Simulation summary

With PET-OMAD-S (machine-learned potential), we obtain for TiTa2NbC4 (I-4m2) a Voigt–Reuss–Hill shear modulus of 159.0 GPa, a Young's modulus (Voigt–Reuss–Hill average) of 401.3 GPa, a C11 of 607.5 GPa, a C12 of 121.4 GPa, a C13 of 119.4 GPa and a C33 of 595.5 GPa. Calculations on NaCl-type NaI with GGA-PBEsol yield a Voigt–Reuss–Hill shear modulus of 9.12 GPa, a Young's modulus (Voigt–Reuss–Hill average) of 23.23 GPa, a C11 of 36.03 GPa, a C12 of 7.57 GPa, a C44 of 6.72 GPa and a VRH Poisson's ratio of 0.273. In the lab, it shows a shear modulus of 8.56 GPa (rock salt, single crystal, 298 K, Hill average of single-crystal constants, ultrasonic pulse), a Young's modulus of 21.85 GPa (NaCl structure, polycrystal, 298 K, Voigt-Reuss-Hill average of single-crystal constants, from single-crystal elastic constants), a C11 of 30.35 GPa (NaCl type, single crystal, 298 K, adiabatic), a C12 of 8.8 GPa (295 K), a C44 of 7.2 GPa (single crystal) and a Poisson's ratio of 0.27 (cubic, polycrystal, 293 K). Calculations on ordered K2Se0.5S0.5 (P4/mmm) with DFT-LDA yield a Voigt–Reuss–Hill shear modulus of 9.92 GPa, a Young's modulus (Voigt–Reuss–Hill average) of 25.87 GPa, a highest zone-center phonon frequency of the computed cell of 179.8 cm^-1, a VRH Poisson's ratio of 0.304, a longitudinal sound velocity v_l (polycrystalline) of 3.956 km/s and a transverse sound velocity v_t of the polycrystalline aggregate of 2.098 km/s. With GGA-PBEsol, we obtain for K2Te (Fm-3m) a Voigt–Reuss–Hill shear modulus of 7.01 GPa, a Young's modulus (Voigt–Reuss–Hill average) of 18.07 GPa, a C11 of 24.13 GPa, a C12 of 9.42 GPa and a C44 of 6.78 GPa. Calculations on wurtzite BeO (P63mc) (biaxially strained by -0.5% in the (0001) plane) with GGA-PBEsol yield a Voigt–Reuss–Hill shear modulus of 155.8 GPa, a Young's modulus (Voigt–Reuss–Hill average) of 379.9 GPa, a C11 of 451.1 GPa, a C12 of 135.6 GPa and a C13 of 92.82 GPa. In the lab, unstrained BeO (P63mc) shows a shear modulus of 145 GPa (ceramic, Thermalox grade, sample density 2.84 g/cm3) and a Young's modulus of 350 GPa (ceramic, 99.5% pure). In the lab, unstrained BeO (bromellite, P63mc) shows a C11 of 460.6 GPa (single crystal) and a C12 of 126.5 GPa (single crystal). In the lab, unstrained BeO (wurtzite, P63mc) shows a C13 of 88.5 GPa (298 K, ultrasonic). With PET-OMAD-S (machine-learned potential), we obtain for rock-salt LiH a Voigt–Reuss–Hill shear modulus of 37.61 GPa, a Young's modulus (Voigt–Reuss–Hill average) of 84.54 GPa, a C11 of 87.12 GPa, a C12 of 12.61 GPa, a C44 of 37.86 GPa and a highest zone-center phonon frequency of the computed cell of 986.3 cm^-1. Experiment gives it a shear modulus of 36 GPa (isotropic average of measured elastic constants), a Young's modulus of 78.1 GPa (polycrystal, 298 K, 6Li isotope, ultrasound), a C11 of 63.6 GPa (single crystal, ultrasonic sound velocity), a C12 of 14.93 GPa (B1, single crystal, 298 K) and a C44 of 47.2 GPa (0 K, adiabatic, 7Li isotope). Calculations on Nb2SiAs (P63/mmc) with PET-OMAD-S (machine-learned potential) yield a Voigt–Reuss–Hill shear modulus of 72.24 GPa, a Young's modulus (Voigt–Reuss–Hill average) of 186.6 GPa, a C11 of 206.8 GPa, a C12 of 103.3 GPa, a C13 of 128.4 GPa and a C33 of 214.0 GPa. With MACE-MPA-0 (machine-learned potential), we obtain for BaMg4 (I4/mmm) a Voigt–Reuss–Hill shear modulus of 6.85 GPa, a Young's modulus (Voigt–Reuss–Hill average) of 18.70 GPa, a C11 of 24.52 GPa, a C12 of 22.68 GPa, a C13 of 20.38 GPa and a C33 of 31.30 GPa. With GGA-PBEsol, we obtain for perovskite KTaO3 a Voigt–Reuss–Hill shear modulus of 128.8 GPa, a Young's modulus (Voigt–Reuss–Hill average) of 319.1 GPa, a highest zone-center phonon frequency of the computed cell of 919.2 cm^-1, a VRH Poisson's ratio of 0.239, a longitudinal sound velocity v_l (polycrystalline) of 7.321 km/s and a transverse sound velocity v_t of the polycrystalline aggregate of 4.287 km/s. Experiment gives KTaO3 (Pm-3m) a shear modulus of 124 GPa, a Young's modulus of 316 GPa and a Poisson's ratio of 0.27. Calculations on TiMoN (I41md) with PET-OMat-S (machine-learned potential) yield a Voigt–Reuss–Hill shear modulus of 75.59 GPa, a Young's modulus (Voigt–Reuss–Hill average) of 201.9 GPa, a C11 of 385.4 GPa, a C12 of 163.0 GPa, a C13 of 143.5 GPa and a C33 of 236.0 GPa. With GGA-PBEsol, we obtain for B1 SrS (P = 4 GPa) a Voigt–Reuss–Hill shear modulus of 39.06 GPa, a Young's modulus (Voigt–Reuss–Hill average) of 98.82 GPa, a C11 of 165.5 GPa, a C12 of 22.33 GPa and a C44 of 25.41 GPa. Calculations on TlSe-type TlInSe2 with GGA-PBEsol yield a Voigt–Reuss–Hill shear modulus of 14.83 GPa, a Young's modulus (Voigt–Reuss–Hill average) of 38.21 GPa, a C11 of 46.30 GPa, a C12 of 17.93 GPa, a C13 of 17.51 GPa and a C33 of 78.82 GPa. As measured, it has a C11 of 42.11 GPa (single crystal, ultrasonic pulse-echo overlap), a C12 of 12.59 GPa (single crystal, ultrasonic pulse-echo overlap), a C13 of 8.93 GPa (single crystal, ultrasonic pulse-echo overlap) and a C33 of 83.54 GPa (single crystal, ultrasonic pulse-echo overlap). With GGA-PBEsol, we obtain for D019 Ti3Ga a Voigt–Reuss–Hill shear modulus of 55.46 GPa, a Young's modulus (Voigt–Reuss–Hill average) of 145.3 GPa, a C11 of 192.3 GPa, a C12 of 109.2 GPa, a C13 of 73.58 GPa and a C33 of 250.6 GPa. Calculations on TaMo5Pt2 (P-4m2) with PET-OMat-S (machine-learned potential) yield a Voigt–Reuss–Hill shear modulus of 75.37 GPa, a Young's modulus (Voigt–Reuss–Hill average) of 204.7 GPa, a C11 of 393.1 GPa, a C12 of 172.5 GPa, a C13 of 159.3 GPa and a C33 of 390.9 GPa. Calculations on rock-salt RbF with GGA-PBE yield a Voigt–Reuss–Hill shear modulus of 13.30 GPa, a Young's modulus (Voigt–Reuss–Hill average) of 33.89 GPa, a C11 of 50.03 GPa, a C12 of 12.53 GPa, a C44 of 10.53 GPa and a highest zone-center phonon frequency of the computed cell of 162.8 cm^-1. Experimentally, it has a shear modulus of 12.84 GPa (rock salt, 295 K, Hill average of single-crystal constants, ultrasonic pulse), a Young's modulus of 33.35 GPa (NaCl structure, polycrystal, 298 K, Voigt-Reuss-Hill average of single-crystal constants, from single-crystal elastic constants), a C11 of 55.25 GPa (NaCl structure, single crystal, 298 K, adiabatic, ultrasonic), a C12 of 14 GPa (NaCl type, single crystal, 298 K) and a C44 of 9.52 GPa (NaCl structure, single crystal, adiabatic, extrapolated to 0 K). With PET-OMAD-S (machine-learned potential), we obtain for defect chalcopyrite HgGa2Se4 (I-4) a Voigt–Reuss–Hill shear modulus of 19.40 GPa, a Young's modulus (Voigt–Reuss–Hill average) of 49.10 GPa, a C11 of 49.88 GPa, a C12 of 22.80 GPa, a C13 of 29.32 GPa and a C33 of 53.34 GPa. With MACE-MPA-0 (machine-learned potential), we obtain for MgRu2 (Fd-3m) a Voigt–Reuss–Hill shear modulus of 45.86 GPa, a Young's modulus (Voigt–Reuss–Hill average) of 126.0 GPa, a C11 of 209.3 GPa, a C12 of 144.8 GPa, a C44 of 58.08 GPa and a VRH Poisson's ratio of 0.374. Calculations on Mg2SiSe4 (Fd-3m) with GGA-PBEsol yield a Voigt–Reuss–Hill shear modulus of 29.53 GPa, a Young's modulus (Voigt–Reuss–Hill average) of 76.84 GPa, a C11 of 94.43 GPa, a C12 of 49.38 GPa, a C44 of 35.39 GPa and a VRH Poisson's ratio of 0.301. Calculations on AuCu3-type YSn3 (Pm-3m) with PET-MAD-S 1.6 (machine-learned potential) yield a Voigt–Reuss–Hill shear modulus of 9.87 GPa, a Young's modulus (Voigt–Reuss–Hill average) of 27.95 GPa, a C11 of 59.83 GPa, a C12 of 53.81 GPa, a C44 of 20.59 GPa and a VRH Poisson's ratio of 0.416. Calculations on Zr2TaNbN4 (P-6m2) with MACE-MPA-0 (machine-learned potential) yield a Voigt–Reuss–Hill shear modulus of 154.2 GPa, a Young's modulus (Voigt–Reuss–Hill average) of 395.1 GPa, a C11 of 519.2 GPa, a C12 of 185.1 GPa, a C13 of 191.0 GPa and a C33 of 537.7 GPa. Calculations on ordered Sc0.5In0.5N (P4/nmm) with MACE-MPA-0 (machine-learned potential) yield a Voigt–Reuss–Hill shear modulus of 102.3 GPa, a Young's modulus (Voigt–Reuss–Hill average) of 254.4 GPa, a C11 of 325.5 GPa, a C12 of 65.18 GPa, a C13 of 112.1 GPa and a C33 of 256.9 GPa. Calculations on zircon-type LuPO4 (I41/amd) with GGA-PBEsol yield a Voigt–Reuss–Hill shear modulus of 72.13 GPa, a Young's modulus (Voigt–Reuss–Hill average) of 187.7 GPa, a C11 of 293.8 GPa, a C12 of 32.74 GPa and a C13 of 104.1 GPa. In experiments on it, the shear modulus is 73.3 GPa (Hill average of elastic constants measured by Brillouin scattering), the Young's modulus is 192.1 GPa (Hill average of elastic constants measured by Brillouin scattering), the C11 is 320 GPa (Brillouin scattering), the C12 is 36 GPa (Brillouin scattering) and the C13 is 115 GPa (Brillouin scattering). Calculations on KI (Fm-3m) with GGA-PBE yield a Voigt–Reuss–Hill shear modulus of 5.67 GPa, a Young's modulus (Voigt–Reuss–Hill average) of 14.44 GPa, a C11 of 24.16 GPa, a C12 of 3.89 GPa, a C44 of 3.76 GPa and a highest zone-center phonon frequency of the computed cell of 97.10 cm^-1. Experimentally, it has a shear modulus of 6.2 GPa (cubic), a Young's modulus of 14 GPa, a C11 of 26.68 GPa (rock salt, single crystal), a C12 of 4.5 GPa (ultrasonic pulse technique) and a C44 of 3.7 GPa (cubic, single crystal, 298 K). With GGA-PBEsol, we obtain for GaBAsSb (R3m) (biaxially strained by +1.6% in the (0001) plane) a Voigt–Reuss–Hill shear modulus of 56.08 GPa, a Young's modulus (Voigt–Reuss–Hill average) of 134.2 GPa, a C11 of 151.9 GPa, a C12 of 32.55 GPa and a C13 of 29.00 GPa. Calculations on hexagonal diamond (C) with GGA-PBEsol yield a Voigt–Reuss–Hill shear modulus of 533.5 GPa, a Young's modulus (Voigt–Reuss–Hill average) of 1148 GPa, a C11 of 1218 GPa, a C12 of 107.6 GPa and a C13 of 17.20 GPa. As measured, C (Fd-3m) has a Young's modulus of 1140 GPa (single crystal, GHz ultrasonic interferometry). As measured, C (diamond, Fd-3m) has a shear modulus of 534.3 GPa (Brillouin scattering). Calculations on MgSiO3 ilmenite (P = 6 GPa) with GGA-PBEsol yield a Voigt–Reuss–Hill shear modulus of 135.8 GPa, a Young's modulus (Voigt–Reuss–Hill average) of 340.1 GPa, a C11 of 473.2 GPa, a C12 of 166.9 GPa and a C13 of 104.2 GPa. In experiments on MgSiO3 (R-3) at ambient pressure, the C13 is 78 GPa (single crystal, Brillouin spectroscopy at room conditions). In experiments on MgSiO3 (akimotoite, R-3) at ambient pressure, the shear modulus is 132 GPa. In experiments on MgSiO3 (ilmenite, R-3) at ambient pressure, the C11 is 472 GPa (single crystal) and the C12 is 168 GPa (single crystal). In experiments on MgSiO3 (phase not stated) at ambient pressure, the Young's modulus is 90 GPa (ceramic). Calculations on RbLiO (P4/nmm) with DFT-LDA yield a Voigt–Reuss–Hill shear modulus of 22.42 GPa, a Young's modulus (Voigt–Reuss–Hill average) of 53.25 GPa, a C11 of 97.17 GPa, a C12 of 13.21 GPa and a C13 of 18.35 GPa. Calculations on half-Heusler YNiBi (F-43m) with PET-OMAD-S (machine-learned potential) yield a Voigt–Reuss–Hill shear modulus of 53.30 GPa, a Young's modulus (Voigt–Reuss–Hill average) of 132.9 GPa, a C11 of 178.7 GPa, a C12 of 41.68 GPa, a C44 of 45.03 GPa and a VRH Poisson's ratio of 0.246. With GGA-PBEsol, we obtain for MgGeN2 (R3m) (biaxially strained by -1.2% in the (0001) plane) a Voigt–Reuss–Hill shear modulus of 70.78 GPa, a Young's modulus (Voigt–Reuss–Hill average) of 183.5 GPa, a C11 of 282.7 GPa, a C12 of 105.0 GPa and a C13 of 64.22 GPa. With PET-OMat-S (machine-learned potential), we obtain for WRuRhAl (P4mm) a Voigt–Reuss–Hill shear modulus of 120.5 GPa, a Young's modulus (Voigt–Reuss–Hill average) of 309.3 GPa, a C11 of 407.1 GPa, a C12 of 126.0 GPa, a C13 of 187.3 GPa and a C33 of 324.2 GPa. Calculations on beta-Li3Sb (uniaxially strained by -1.5% along [111]) with GGA-PBEsol yield a Voigt–Reuss–Hill shear modulus of 28.79 GPa, a Young's modulus (Voigt–Reuss–Hill average) of 68.06 GPa, an elastic strain energy of 1.191 meV atom⁻¹, a σ (uniaxial, tension positive) of -1.551 GPa and a VRH Poisson's ratio of 0.182. Calculations on zinc-blende GaAs (F-43m) (at 1.5 GPa) with GGA-PBEsol yield a Voigt–Reuss–Hill shear modulus of 43.79 GPa, a Young's modulus (Voigt–Reuss–Hill average) of 110.4 GPa, a C11 of 117.0 GPa, a C12 of 56.84 GPa and a C44 of 56.33 GPa. When GaAs (F-43m) at ambient pressure is measured, the shear modulus is 46.6 GPa, the C11 is 118.8 GPa (single crystal, 300 K), the C12 is 53.2 GPa and the C44 is 59.107 GPa (single crystal, 298 K). When GaAs (zincblende, F-43m) at ambient pressure is measured, the Young's modulus is 120 GPa.